crystal, symmetry, system, method, remark, result, measured
Ni4IrCu2, "C2/m, No. 12", -, HSE06, -, frequency of the lowest Γ-point optical mode (negative values denote imaginary frequencies) 106.4 cm-1, -
rhombohedral LaCuO3, -, -3% uniaxial strain along [0001], HSE06, -, mean density of states in a window of roughly ±0.2 eV centred on E_F 0.163 states/eV per atom, -
Cs2BaCd2S4, C2/m, -, SevenNet-0 (machine-learned potential), -, average volume per atom 33 Å³/atom, -
La5SbBi4, "I4/m, No. 87", -, PBEsol, -, average volume per atom 35 Å³/atom, -
ordered Hf0.5Ti0.5O2, "P-4m2, No. 115", on the lattice of HfSnO4, MS2, -, hole effective mass m_h* harmonically averaged over directions 1.530 m_e, -
AgAlSiTe4, "I-4, No. 82", +0.8% uniaxial strain along [001], HSE06, -, CBM effective mass 0.47 m_e, -
ZnSe, P63/mmc, -, r2SCAN, -, average volume per atom 19 Å³/atom, ZnSe (F-43m): volume 22.55 Å³/atom (diffraction)
BeMnSe2, "I-42d, No. 122", -, HSE06, -, theoretical energy gap 3.5 eV, -
C7H10N2O2, "P-1, No. 2", -, r2SCAN+D3(BJ), without LO-TO splitting, highest Γ-point phonon frequency 3310 cm-1, -
VHfS4, "I-4, No. 82", spins ferromagnetic, MS-B86bl, doubtful: so small a gap may close between the k-points, theoretical energy gap 0.0 eV, -
CeOI2, "R3m, No. 160", -, rev-vdW-DF2, -, frequency of the lowest Γ-point optical mode (negative values denote imaginary frequencies) 62.40 cm-1, -
calcium nitride chloride, "R-3m, No. 166", -, r2SCAN, -, theoretical energy gap 2.7 eV, -
BaAgPbGa2, "Imm2, No. 44", -, r2SCAN, -, average volume per atom 26 Å³/atom, -
Ba3As2S8, "P-3m1, No. 164", -, LDA, -, CBM effective mass 0.38 m_e, -
Pb4SO7, "R3, No. 146", -, HSE06, -, mean density of states in a window of roughly ±0.4 eV centred on E_F 0.394 states/eV per atom, -
CCl2OS, "P21/c, No. 14", -, SevenNet-l3i5+D3(BJ) (machine-learned potential), doubtful: it relaxed to a cell whose proportions differ from the given one's by over 8%, average volume per atom 23 Å³/atom, "volume 22.16 Å³/atom (130 K, diffraction)"